crystal	symmetry	theory	cell volume per atom [Å^3/atom]	measured
Sc3Cd4	R-3	DFT (r2SCAN)	21.6	-
hexagonal Ag2O	-	r2SCAN+rVV10	13.9	Ag2O (Pn-3m): volume 17.50 Å³/atom (diffraction)